Y2Cu2O5 (Pnma): calculated and measured properties

Volume
- measured: 13.77 Å³/atom (diffraction)
- calculated, HSE06 hybrid DFT: 13.81 Å³/atom
- calculated, r2SCAN meta-GGA: 13.73 Å³/atom
- calculated, r²SCAN+U: 13.78 Å³/atom